r²SCAN predicts that CaFe(CO3)2 (R-3) has a maximum on-site magnetic moment of 3.43 μ_B, a magnetization of 0.00 T and a min(E_non-FM) − E_FM of -2 meV per magnetic atom.
r²SCAN predicts that SrMnO3 (Pnma) has a maximum on-site magnetic moment of 2.39 μ_B, a magnetization of 0.00 T and a min(E_non-FM) − E_FM of -143 meV per magnetic atom. When SrMnO3 (cubic perovskite, Pm-3m) is measured, the ordered moment is 2.6 μB (for Mn).
r²SCAN predicts that Cu3Au-type MnNi3 has a maximum on-site magnetic moment of 3.54 μ_B, a magnetization of 1.45 T and a magnitude of the spin polarization at the Fermi level of 30 %. When it is measured, the ordered moment is 3.2 μB (for Mn, ordered alloy) and the saturation magnetisation is 1 T (L1_2).
r²SCAN gives NaPbFe2O6 (P1) (remark: the magnetic order is undecided) a maximum on-site magnetic moment of 3.60 μ_B and a magnetization of 0.00 T.
r²SCAN gives WMn2B2 (I4/m) a maximum on-site magnetic moment of 2.59 μ_B, a magnetization of 1.07 T, a magnitude of the spin polarization at the Fermi level of 31 % and a min(E_non-FM) − E_FM of 67.5 meV per magnetic atom.
r2SCAN+U+rVV10 gives LiCd13Ti6Cl38 (R-3) (remark: the magnetic order is undecided) a maximum on-site magnetic moment of 1.59 μ_B, a magnetization of 0.10 T and a magnitude of the spin polarization at the Fermi level of 55 %.
r2SCAN+U+rVV10 gives BaMn2O4 (Ama2) a maximum on-site magnetic moment of 3.22 μ_B, a magnetization of 0.00 T and a min(E_non-FM) − E_FM of -40 meV per magnetic atom.
r²SCAN predicts that AgMnO2 (C2/m) has a maximum on-site magnetic moment of 3.24 μ_B, a magnetization of 0.00 T and a min(E_non-FM) − E_FM of -53.8 meV per magnetic atom.
r²SCAN gives RbVCl3 (P63/mmc) a maximum on-site magnetic moment of 2.38 μ_B, a magnetization of 0.00 T and a min(E_non-FM) − E_FM of -155 meV per magnetic atom. In the lab, RbVCl3 (P63/mmc) shows an ordered moment of 2.31 μB (for V, neutron diffraction).
r²SCAN predicts that NbCoAl (Cmcm) has a maximum on-site magnetic moment of 1.56 μ_B, a magnetization of 0.49 T, a magnitude of the spin polarization at the Fermi level of 19 % and a min(E_non-FM) − E_FM of 13 meV per magnetic atom.
r2SCAN+U predicts that 4H-Ba0.5Sr0.5MnO3 has a maximum on-site magnetic moment of 2.54 μ_B, a magnetization of 0.00 T and a min(E_non-FM) − E_FM of -60 meV per magnetic atom.
r2SCAN+U gives Na2Fe2MoO5 (C2/m) a maximum on-site magnetic moment of 3.88 μ_B, a magnetization of 0.00 T and a min(E_non-FM) − E_FM of -63 meV per magnetic atom.
r²SCAN gives BiMnRuO6 (P312) a maximum on-site magnetic moment of 2.44 μ_B, a magnetization of 0.00 T and a min(E_non-FM) − E_FM of -94 meV per magnetic atom.
r²SCAN predicts that TiVRuGa (F-43m) has a maximum on-site magnetic moment of 1.98 μ_B, a magnetization of 0.48 T, a magnitude of the spin polarization at the Fermi level of 34 % and a min(E_non-FM) − E_FM of 22 meV per magnetic atom.
r2SCAN+U predicts that RaNiMn2O6 (Cm) (remark: the magnetic order is undecided) has a maximum on-site magnetic moment of 2.67 μ_B, a magnetization of 0.34 T and a min(E_non-FM) − E_FM of -19 meV per magnetic atom.
r²SCAN gives V3SbH4 (P4/mmm) a maximum on-site magnetic moment of 1.67 μ_B, a magnetization of 0.46 T and a magnitude of the spin polarization at the Fermi level of 13 %.
r²SCAN gives Ti6MoIr (I4/mmm) a maximum on-site magnetic moment of 0.96 μ_B, a magnetization of 0.00 T, a magnitude of the spin polarization at the Fermi level of 0.0 % and a min(E_non-FM) − E_FM of -10 meV per magnetic atom.
r²SCAN gives Na2CuSiO4 (P42/m) a maximum on-site magnetic moment of 0.66 μ_B, a magnetization of 0.12 T and a min(E_non-FM) − E_FM of 2 meV per magnetic atom.
r²SCAN predicts that Cs2LiMnH6 (P-3m1) (remark: the magnetic order is undecided) has a maximum on-site magnetic moment of 1.59 μ_B, a magnetization of 0.00 T and a min(E_non-FM) − E_FM of 0.0 meV per magnetic atom.
r²SCAN gives CaMnGe (P4/nmm) a maximum on-site magnetic moment of 3.91 μ_B, a magnetization of 0.00 T and a min(E_non-FM) − E_FM of -322 meV per magnetic atom. In experiments on CaMnGe (P4/nmm), the ordered moment is 3.34 μB (powder, for Mn, neutron diffraction).
r2SCAN+U gives Fe2Mo3O12 (Pm) a maximum on-site magnetic moment of 4.01 μ_B, a magnetization of 0.00 T and a min(E_non-FM) − E_FM of -4 meV per magnetic atom. Measurements on Fe2Mo3O12 (monoclinic, P21/c) find an ordered moment of 4.34 μB (for Fe, 2 K, average over the Fe sites, powder neutron diffraction).
r²SCAN predicts that Li2NiO2 (P-3m1) has a maximum on-site magnetic moment of 1.63 μ_B, a magnetization of 0.00 T and a min(E_non-FM) − E_FM of -1 meV per magnetic atom.
PBE gives TiVRhAl (F-43m) a maximum on-site magnetic moment of 2.13 μ_B, a magnetization of 0.59 T and a min(E_non-FM) − E_FM of 48.6 meV per magnetic atom.
r²SCAN gives FeCo2As (Fm-3m) a maximum on-site magnetic moment of 3.17 μ_B, a magnetization of 1.60 T, a magnitude of the spin polarization at the Fermi level of 72 % and a min(E_non-FM) − E_FM of 132.2 meV per magnetic atom.